Simulation summary

| Formula | Symmetry | Case | Theory | Remark | Result | measured |
|---|---|---|---|---|---|---|
| Ca2PI | R-3m | - | DFT (PBE) | - | hole effective mass mh* harmonically averaged over directions 0.692 m_0 | - |
| TaReS2Se2 | P-6m2 | - | rev-vdW-DF2 | - | enthalpy of formation -0.6 eV per atom | - |
| Cd4SeTe3 | Cm | - | DFT (r2SCAN) | - | unit cell dimension a 16.89 Å; unit-cell edge length b 4.566 Å; unit cell dimension c 7.889 Å; density 5.625 g/cm3; mean nearest-neighbour distance 2.753 Å; interaxial angle β in the conventional cell 117.8 degrees | - |
| antifluorite lithium telluride | - | - | GW (G0W0 from PBE) | - | theoretical band-gap energy 3.8 eV | - |
| cesium hexafluorobromate | R-3 | - | PBE0@PBE | - | theoretical minimum vertical band gap 6.140 eV | - |
| K2Na6Mn5O10 | Cm | - | PBE+U | - | enthalpy of formation -1.7 eV per atom | - |
| 4H-silicon carbide | P6_3mc | biaxially strained by +0.5% in the (0001) plane | GW (G0W0 from PBE) | - | theoretical band-gap energy 3.1 eV | unstrained SiC (4H, P63mc): band gap 3.2 eV (298 K) |
| Hf2ZrTi2N5 | R3m | - | PET-OMat-S (machine-learned potential) | - | K0 252 GPa | - |
| CdZnS2 | P3m1 | - | HSE06@PBE | - | theoretical band-gap energy 2.3 eV | - |
| alpha-Ta5Si3 | I4/mcm | +1% biaxial strain in the (110) plane | PET-MAD-S 1.6 (machine-learned potential) | - | energy relative to the unstrained structure 3.677 meV atom⁻¹; mean in-plane stress σ∥ (positive = tensile) 3.762 GPa | - |
| SnPbGe2 | Pmm2 | biaxially strained by -1.6% in the (100) plane | DFT (PBEsol) | - | average DOS within approximately ±0.2 eV of the Fermi level 0.178 states/eV per atom; energy relative to the unstrained structure 3.305 meV atom⁻¹; mean in-plane stress σ∥ (positive = tensile) -1.109 GPa | - |
| Fe2CoNiB4 | Pm | -1.5% biaxial strain in the (100) plane, other dimensions held | DFT (PBEsol) | - | average DOS within approximately ±0.2 eV of the Fermi level 0.491 states/eV per atom; spin polarization ratio near the Fermi energy -57.88 %; maximum atom-resolved spin moment 0.651 Bohr magnetons; energy relative to the unstrained structure 7.912 meV atom⁻¹; mean in-plane stress σ∥ (positive = tensile) -11.49 GPa | - |
| iron arsenic sulfide | P2_1/c | sheared by +6.75% between the [100] and [010] axes | DFT (PBEsol) | - | energy relative to the unstrained structure 27.81 meV atom⁻¹; shear component of the stress tensor 9.421 GPa | - |
| Dy2Fe15Co2 | R-3m | - | DFT (PBE) | 4f levels left out | theoretical lowest unoccupied minus highest occupied band energy on the Brillouin-zone sampling grid (can exceed the band gap, 0 if smaller than 0.1 eV) 0.00 eV | - |
| HfSn3Te8 | R-3m | - | MACE-MPA-0 (machine-learned potential) | - | enthalpy of formation -0.3 eV per atom | - |
| SrIn2P2 | P6_3/mmc | - | DFT (PBEsol) | - | unit cell dimension a 4.092 Å; unit cell dimension c 17.74 Å; density 4.895 g/cm3; mean nearest-neighbour distance 2.704 Å | a = 4.095, c = 17.812 Å (hexagonal layered, single crystal, quoted from earlier crystal growth work) |
| Fe | Fm-3m | - | DFT (PBEsol) | doubtful | elastic stiffness c12 198.0 GPa; maximum atom-resolved spin moment 0.446 Bohr magnetons; Voigt-Reuss-Hill Poisson ratio ν_VRH 0.220; longitudinal acoustic velocity (polycrystalline average) 7.610 km s⁻¹ | Fe (fcc, Fm-3m): ordered moment 0.7 μB (for Fe, metastable fcc phase); Fe (phase not stated): Poisson's ratio 0.285 (80 K), longitudinal speed of sound 5950 m/s (polycrystal, 293 K, isotropic, unbounded solid) |
| Mg3ZnN | Pm-3m | - | PET-OMat-S (machine-learned potential) | without LO-TO splitting | highest optical phonon frequency at Γ 488 cm-1 | - |
| PrMn2Fe2Sn2 | Pnnm | - | DFT (PBE) | - | unit cell dimension a 7.152 Å; unit-cell edge length b 8.453 Å; unit cell dimension c 4.294 Å | - |
| barium orthogermanate | Pnma | - | DFT (PBEsol) | - | density 5.884 g/cm3; mean nearest-neighbour distance 1.999 Å; unit cell dimension a 7.537 Å; unit-cell edge length b 5.882 Å; unit cell dimension c 10.47 Å; Ge-site bond length averaged over the 4 nearest neighbours 1.768 Å | Ba2GeO4 (orthorhombic, Pnma): density 5.71 g/cm³ |
| KAg2PS4 | I-42m | biaxially strained by +3% in the (100) plane | DFT (PBEsol) | doubtful | hole effective mass mh* harmonically averaged over directions 0.665 m_0 | - |
| Na2WF4Cl2 | P4/mmm | - | DFT (PBEsol) | doubtful: it relaxed to a cell whose proportions differ from the given one's by over 8% | V/N 19 Å³ per atom | - |
| CdPbSeTe | P3m1 | - | DFT (PBEsol) | doubtful: it includes the strain energy of another functional's geometry | enthalpy of formation -0.3 eV per atom | - |
| PbZnSe2 | P3m1 | external pressure of 2 GPa | DFT (LDA) | - | theoretical minimum vertical band gap 1.034 eV | - |
| Ba2HfPbO6 | P4/mmm | - | DFT (r2SCAN) | - | V/N 15 Å³ per atom | - |
| Ga3V3N8 | P-6 | biaxially strained by -2% in the (0001) plane | PET-OMAD-S (machine-learned potential) | - | V/N 13 Å³ per atom | - |
| sodium bromide | Fm-3m | in the unit cell of AgBr | optB88-vdW | - | K0 31 GPa | unstrained NaBr (Fm-3m): bulk modulus 19.9 GPa (298 K) |
| MgY2Te4 | P-6m2 | biaxially strained by +2% in the (0001) plane | revPBE | - | V/N 43 Å³ per atom | - |
| inverse perovskite Ca3SnO | - | sheared by +4.5% between the [001] and [110] axes | DFT (PBEsol) | - | theoretical band-gap energy 0.0 eV | - |
| CdSnSeTe | P3m1 | - | PET-OMat-S (machine-learned potential) | - | enthalpy of formation -0.4 eV per atom | - |
| Sn3As2 | Pn-3m | in the unit cell of Zn3As2 | DFT (PBEsol) | - | average DOS within approximately ±0.2 eV of the Fermi level 0.306 states/eV per atom | - |
| CuAuO2 | R-3m | - | DFT (PBEsol) | - | average DOS within approximately ±0.2 eV of the Fermi level 0.464 states/eV per atom; average Fermi velocity 3.415 10⁵ m/s | - |